Computed values

We ran HSE03 on SiC₇ (P4̄3m) and found that its calculated minimum vertical band gap is 3.756 eV.

We ran PBEsol on W₃MoO₁₂ (P4mm) (+2% biaxial strain in the (001) plane) (remark: doubtful: the gap is so narrow that the bands may be crossed or inverted) and found that its calculated minimum vertical band gap is 0.131 eV.

When LiScCoH5 (P4/nmm) (+3% biaxial strain in the (001) plane) is calculated with HSE06 (remark: doubtful: the step to a band edge, which was taken from another method's bands, may not hold here), the calculated minimum vertical band gap is 1.207 eV.

When InGa₂As₃ (P3m1) (at 1.5 GPa) is calculated with LAK, the calculated minimum vertical band gap is 0.858 eV.

We ran GW (G0W0 from PBE) on 2H-WSSe (P6₃mc) and found that its calculated minimum vertical band gap is 2.184 eV. Experiment gives WSSe (alloy, P63/mmc) an optical gap of 1.77 eV (1 layer, micro-photoluminescence peak).

When a free-standing 2D crystal of CdSeMoO₆ is calculated with HSE06@PBE, the calculated minimum vertical band gap is 5.085 eV.

When SnGeS₄ (P2/m) (+6.75% shear strain between [010] and [001]) is calculated with HSE06@PBE, the calculated minimum vertical band gap is 1.665 eV.

We ran HSE06 on InAlSb₂ (P4̄m2) (-2.25% biaxial strain in the (001) plane) and found that its calculated minimum vertical band gap is 1.449 eV.